ordered KLiSe0.5Te0.5 [P4mm, #99], uniaxial strain ∥ [110]: +1.2% by r²SCAN+D3(BJ) => static k value 7.9
YNbSn [P4/nmm, #129] by GGA-PBEsol => ρλ along the c-axis 12.64 10⁻¹⁶ Ω m²
BaYAgS3 [Cmcm] by r²SCAN => bulk elastic modulus 55 GPa
Y4InGaN6 [P2/m], on the lattice of Sc4InGaN6 by rev-vdW-DF2 => theoretical E_gap 0.75 eV
CuRh3 [P4/mmm, #123] by PET-OMat-S (machine-learned potential) => ΔHf 0.05 eV atom⁻¹
V2MoCr [Fm-3m, #225] by HISS => theoretical E_gap 0.00 eV
ordered CsNa0.5Li0.5Te0.5Se0.5 [I2_12_12_1, #24] by r²SCAN+D3(BJ) => orientationally averaged electronic relative permittivity εr,∞ 3.966, directionally averaged long-wavelength refractive index 1.992
VCr3B2 [Fmm2], +1.6% uniaxial strain along [001], other dimensions held by WC => DOS within ~0.2 eV of EF 0.837 states/eV per atom
ordered Cu3Se0.5S1.5 [R3, #146] by MACE-MPA-0 (machine-learned potential) => isotropic shear modulus μ (Hill approximation) 20.68 GPa, modulus of elasticity (Hill average) 55.53 GPa, maximum zone-centre vibrational frequency of the computational cell 272.9 cm⁻¹, E_mix (ref. Cu3S2 and Cu3Se2, both R32) 2.128 meV/atom, Poisson's ratio from the Hill-averaged bulk and shear moduli 0.343, polycrystalline P-wave velocity 3.881 km/s
TaRh2 [Cmmm, #65] by HSE => min. optical phonon freq. at Γ (imag. as negative) 83.05 cm⁻¹
HfPt2 [I4/mmm] by HSEsol => DOS within ~0.2 eV of EF 0.419 states/eV per atom, average Fermi velocity 5.367 10⁵ m/s
TiZrGe [I4/mmm, #139], in the TiVGe lattice by HSE => theoretical E_gap 0.00 eV
GeBi2Te4 [R-3m, #166], uniaxial strain ∥ [1-100]: -0.75% by HSE => theoretical E_gap 1.03 eV [experimental value: unstrained GeBi2Te4 (R-3m): band gap 0.23 eV]
SrNi2Si [Pmmn, #59] by r²SCAN => average volume per atom 18.3 Å3/atom
ordered In0.8Al0.2As0.6Sb0.4 [Imm2, #44] by PET-OMat-S (machine-learned potential) => ΘD (elastic) 227.5 K
RbLiGeF6 [P312, #149] by TASK (remark: doubtful) => hole effective mass mh* harmonically averaged over directions 7.954 m_0
In2AlSb3 [P3m1, #156] by PET-OMAD-S (machine-learned potential) => average volume per atom 32.7 Å3/atom
Ag2HfBr2Cl4 [C2/m] by r²SCAN+D3(BJ) => ΔHf -1.41 eV atom⁻¹
Ba2SrCaCu [P4/mmm, #123] by GGA-PBEsol => min. optical phonon freq. at Γ (imag. as negative) 42.35 cm⁻¹, phonon contribution to the basal-plane electrical resistivity at 300 K 48.65 uOhm cm, 300 K lattice-scattering resistivity along c 47.59 uOhm cm, e-ph coupling constant 0.243, mean free path of electrons at 300 K 8.068 nm
TaMo2CrN2 [P4mm, #99] by LDA => theoretical E_gap 0.00 eV
Zr3Pt2 [P-3m1, #164] by PET-MAD-S 1.6 (machine-learned potential) (remark: doubtful: it relaxed to a cell whose proportions differ from the given one's by over 8%) => isotropic shear modulus μ (Hill approximation) 13.61 GPa, modulus of elasticity (Hill average) 39.55 GPa, C11 171.2 GPa, C12 137.7 GPa, C13 116.5 GPa, C33 188.7 GPa
ordered LiNaSe0.5Te0.5 [P4mm, #99] by LDA => theoretical E_gap 1.24 eV
V2Ru [P-3m1, #164] by MS2 => DOS within ~0.2 eV of EF 0.512 states/eV per atom
SrSe [R3m], on the lattice of SrS by HSE => theoretical E_gap 2.96 eV [experimental value: unstrained SrSe (NaCl type, Fm-3m): band gap 3.81 eV (single crystal, 2 K, indirect, X conduction band to Γ valence band)]
orthorhombic InS by HSE12 => theoretical E_gap 1.87 eV [experimental value: band gap 2.07 eV (β, orthorhombic, indirect)]
AgSO4 [P-1, #2] by MACE-MPA-0 (machine-learned potential) => average volume per atom 15.0 Å3/atom
PbGeSn2S3Se [Pm, #6] by GGA-PBEsol => ΔHf -0.41 eV atom⁻¹
Mn2NiSn [F-43m, #216] by GGA-PBEsol (remark: not the ground state) => average Fermi velocity 1.271 10⁵ m/s, spin polarization near the Fermi level 68.31 %, largest on-site spin moment 2.953 Bohr magnetons
Zr6AgP2 [P-62m, #189] by GGA-PBEsol => C33 185.2 GPa, C44 72.87 GPa, Poisson's ratio from the Hill-averaged bulk and shear moduli 0.305, polycrystalline P-wave velocity 5.555 km/s, polycrystalline transverse sound velocity 2.944 km/s, ΘD (elastic) 366.9 K
AlB2-type ZrB2 by LAK => average volume per atom 10.5 Å3/atom [experimental value: volume 10.18 Å³/atom (diffraction)]
ordered Hf0.5Zr0.5SeTe [C2/m, #12], -1.6% (100) biaxial strain by r²SCAN+rVV10 => DOS within ~0.2 eV of EF 0.125 states/eV per atom, strain-induced change in total energy 5.116 meV/atom, average of the two in-plane principal stresses (tension taken as positive) -1.783 GPa
LiAg [R-3m, #166] by LDA => average volume per atom 15.1 Å3/atom [experimental value: LiAg (Pm-3m): volume 15.90 Å³/atom (diffraction)]